Computed values

| Compound | Space group | Case | Functional | Remark | Result | expt. |
|---|---|---|---|---|---|---|
| NbTaNa₂O₆ | R3, No. 146 | - | r²SCAN | doubtful | directional harmonic mean hole mass ⟨1/m_h*⟩⁻¹ 2.592 mₑ | - |
| Ni₃PdSi₄ | Pm, No. 6 | - | MACE-MPA-0 (machine-learned potential) | - | K_0 159 GPa | - |
| WHf₂SiO₈ | I4̄m2, No. 119 | - | GGA-PBE | - | formation energy -2.7 eV atom⁻¹ | - |
| Ta₃Al₃N₈ | R3̄m, No. 166 | on the lattice of Al3V3N8 | optB88-vdW | - | calculated energy gap 1.1 eV | - |
| Co3Ge2Se2 | R-3m | - | PET-OMat-S (machine-learned potential) | - | K_0 95 GPa | - |
| GaScO₃ | R32, No. 155 | - | GGA-PBE | - | conduction-band effective mass 0.43 mₑ | - |
| HfZrNi2Si4 | Pm | +1.5% biaxial strain in the (001) plane, other dimensions held | GGA-PBE | - | electronic density of states near the Fermi level (within about 0.2 eV) 0.299 states/eV per atom | - |
| Mn₃Ba₂As₂O₂ | I4̄m2, No. 119 | - | GGA-PBEsol | - | lattice constant a 4.056 Å; c lattice constant 19.80 Å; crystallographic density D_x 6.336 g/cm3; mean NN distance 2.374 Å; minimum first-shell distance around Ba 2.719 Å; distance from barium to the furthest atom in its first coordination sphere 2.731 Å | - |
| SnIn₂BaO₆ | P4/mmm, No. 123 | - | MACE-MPA-0 (machine-learned potential) | without LO-TO splitting | maximum zone-center phonon frequency (no LO-TO splitting) 642 cm^-1 | - |
| fluorite-type Ga₂Au | - | - | PET-OMat-S (machine-learned potential) | - | polycrystalline longitudinal sound velocity 3.365 km s⁻¹; transverse sound velocity v_t of the polycrystalline aggregate 1.397 km s⁻¹; Θ_D (elastic) 173.9 K | Debye temperature = 140 K (from 197Au recoil-free fraction, Mössbauer recoil-free fraction) |
| β-cobalt metal | - | - | LDA | - | electronic density of states near the Fermi level (within about 0.2 eV) 1.109 states/eV per atom; avg. Fermi velocity v_F 3.824 10⁵ m/s; degree of spin polarisation around E_F -70.91 %; highest spin moment of any atom 1.601 Bohr magnetons | Co (cubic close-packed (fcc), nanocrystalline, Fm-3m): ordered moment = 1.8 μB (film, 21.6 nm, for Co, 300 K, SQUID magnetometry) |
| Al8C3Sn3 | C2/m | at 2.5 GPa | r²SCAN | doubtful | electronic density of states near the Fermi level (within about 0.4 eV) 0.228 states/eV per atom | - |
| ReMo₃S₈ | P6̄m2, No. 187 | -3.6% biaxial strain in the (0001) plane | PBE+D3(BJ) | - | calculated energy gap 0.0 eV | - |
| Sn₂Si₃C₅ | R3m, No. 160 | - | MACE-MPA-0 (machine-learned potential) | - | elastic tensor component C44 85.23 GPa | - |
| SnHfS₄ | - | 2D sheet, on the lattice of TiSnS4 | GGA-PBEsol | - | valence band maximum below the vacuum level 6.4 eV | - |
| Nb₂Hf₇ | P6̄m2, No. 187 | - | PET-MAD-S 1.6 (machine-learned potential) | - | K_0 104 GPa | - |